First-principles data

crystal, symmetry, case, theory, remark, result, measured
VMo2CrO6, "R3, rhombohedral", P = 2 GPa, DFT (PBEsol), -, volume 9.6 A^3/atom, -
POFCl2, "P2_1/c, monoclinic", P = 4 GPa, HSE06+D3(BJ), -, calculated energy gap 7.18 eV, -
Mg2CdZnTe2Se2, "Pmm2, orthorhombic", -, r2SCAN meta-GGA, without LO-TO splitting, highest optical phonon frequency at Γ 274 1/cm, -
Ga3B2As4Sb, "Imm2, orthorhombic", -, r2SCAN meta-GGA, -, DOS near EF (about ±0.2 eV) 0.033 states/eV per atom, -
LaPtGe3, "I4mm, tetragonal", -, HSE06 hybrid DFT, -, second-order elastic constant C33 169.2 GPa; second-order elastic constant C44 49.06 GPa; ν_VRH 0.320; longitudinal acoustic velocity (polycrystalline average) 4.268 km s⁻¹; transverse sound velocity vt of the polycrystalline aggregate 2.197 km s⁻¹; θD^el 269.1 K, -
ordered Al0.5In0.5Te, "I222, orthorhombic", -, HISS, -, calculated energy gap 0.35 eV, -
K6Hg3O, "C2/m, monoclinic", P = 3 GPa, DFT (PBEsol), -, softest optical mode frequency at q = 0 (negative if unstable) 13.51 1/cm, -
KAlSeTe, I212121, "+3.6% uniaxial strain along [010], other dimensions held", r2SCAN meta-GGA, -, nearest-neighbor distance averaged over all atoms 2.729 Å; shortest Te–neighbor distance in the first coordination shell 2.649 Å; longest Te bond length in the first coordination shell 2.649 Å, -
PbLaZnNbO6, "R3, rhombohedral", -, HSE06 hybrid DFT, doubtful, CBM effective mass 1.18 m_e, -
ZrMoCo4, "F-43m, cubic", -, optB88-vdW, -, DOS near EF (about ±0.2 eV) 1.740 states/eV per atom, -
NiPtAu2, "P2/m, monoclinic", -, r2SCAN meta-GGA, -, magnetic moment 0.27 Bohr magnetons per atom, -
Zn3V2O8, P-1, -, r2SCAN meta-GGA, -, calculated energy gap 2.78 eV, "Zn3V2O8 (Cmce): band gap = 2.96 eV (powder, UV-vis absorption edge with integrating sphere)"
ZnSbP, "I2_12_12_1, orthorhombic", -, AM05, -, DOS near EF (about ±0.2 eV) 0.015 states/eV per atom, -
ScSbSe, P4/nmm, -, DFT (PBEsol), -, E_form -1.13 eV atom⁻¹, -
VNi8, "I4/mmm, tetragonal", -, MACE-MPA-0 (machine-learned potential), -, second-order elastic constant C44 131.2 GPa; ν_VRH 0.307; longitudinal acoustic velocity (polycrystalline average) 6.237 km s⁻¹; transverse sound velocity vt of the polycrystalline aggregate 3.292 km s⁻¹; θD^el 491.8 K, -
A15 Cr3Si, -, -2% (111) biaxial strain, r2SCAN meta-GGA, without LO-TO splitting, highest optical phonon frequency at Γ 453 1/cm, -
Tl2CuAgS2, P-4m2, -, vdW-DF-C09, -, calculated energy gap 0.46 eV, -
Cu2O, Pn-3m, +0.75% uniaxial strain along [111], HSE06 hybrid DFT, -, calculated lowest direct bandgap 2.054 eV, "unstrained Cu2O (cubic cuprite, Pn-3m): band gap = 2.17 eV (4 K, optical spectroscopy)"
TaTi3C2N2, "I4/mmm, tetragonal", -, PET-OMAD-S (machine-learned potential), -, volume 9.9 A^3/atom, -
GaAlS3, Cc, -, r2SCAN meta-GGA, -, shortest S–neighbor distance in the first coordination shell 2.185 Å; longest S bond length in the first coordination shell 2.331 Å, -
KSbO2, "C2/c, monoclinic", -, DFT (PBEsol), -, volume 18.6 A^3/atom, -
Mg2NbCu3, "P4/mmm, tetragonal", -, HSE06 hybrid DFT, -, DOS near EF (about ±0.2 eV) 0.348 states/eV per atom; G_VRH 45.94 GPa; VRH Young's modulus 117.7 GPa; second-order elastic constant C11 137.1 GPa; second-order elastic constant C12 61.70 GPa; second-order elastic constant C13 72.45 GPa, -
Ba2ZnWO6, "Fm-3m, cubic", "(110) plane strained biaxially by +3.6%, remaining dimensions unchanged", PET-OMAD-S (machine-learned potential), -, E_strain 30.59 meV atom⁻¹; average of the two in-plane principal stresses (tension taken as positive) 9.308 GPa, -
La2Y2O, "P4/mmm, tetragonal", -, r2SCAN meta-GGA, -, volume 27.0 A^3/atom, -